DFT results

Crystal  Space group  Case  Functional  Result  measured
CrB-type TaB  -  -  GGA-PBEsol  average volume per atom 11.1 Å^3/atom  volume 11.21 Å³/atom (diffraction)
W2Mo2Ge3Si5  P4mm  -  r²SCAN+rVV10  average volume per atom 13.9 Å^3/atom  -
PdAl  R-3m, No. 166  -  LAK  average volume per atom 14.8 Å^3/atom  -
CTe2  Pa-3, No. 205  at 1.5 GPa  HSE06+D3(BJ)  calculated band gap 1.13 eV  -